Calculated properties

compound & symmetry & case & method & volume [Å3/atom] & observed \\
\hline
In$_2$NiPd & #156 & - & GGA-PBEsol & 17.8 & - \\
ZrNBr & R-3m & - & r²SCAN+rVV10 & 18.7 & ZrNBr (Pmmn): volume = 21.37 Å³/atom (diffraction) \\
YIn3B4O12 & R32 & at 16 GPa & CHGNet 0.3.0 (machine-learned potential) & 10.5 & - \\
anti-K2NiF4-type OSb$_2$Sr$_4$ & - & - & MACE-MPA-0 (machine-learned potential) & 31.0 & - \\
WSeTe & C2/m & C2/m order with 65% unlike pairs & rev-vdW-DF2 & 23.2 & - \\
LaPt & #194 & - & MACE-MPA-0 (machine-learned potential) & 27.2 & - \\
IrRhV$_3$ & #63 & - & PET-OMat-S (machine-learned potential) & 13.8 & - \\
TaCu5 & C2/m & - & r²SCAN+rVV10 & 12.5 & - \\